Simulation summary

GaInS2Se in Cm by r2SCAN -> computed largest energy gap near the Fermi level 0.796 eV, computed highest occupied to lowest unoccupied eigenvalue gap 0.796 eV
ZnHg2Cd2S5 in Cm, neutral Cd on the Hg site (site 1 of 2), 50-atom simulation cell by optB88-vdW -> computed largest energy gap near the Fermi level 0.472 eV, computed highest occupied to lowest unoccupied eigenvalue gap 0.472 eV
ilmenite-type ZnSnO3 in R-3, Cd substituting for Sn, 7.14% Cd by HSE06 -> computed largest energy gap near the Fermi level 1.909 eV, computed highest occupied to lowest unoccupied eigenvalue gap 1.309 eV, net magnetic moment of the simulation cell (spin only) 2 Bohr magnetons, max. atomic spin moment m_s 0.291 Bohr magnetons [experiment: undoped ZnSnO3 (R-3): band gap = 3.7 eV (powder, optical absorption)]
Lu2AlNbO7 in Cm, neutral Lu vacancy, 33-atom cell by DSH (remark: doubtful) -> computed largest energy gap near the Fermi level 4.746 eV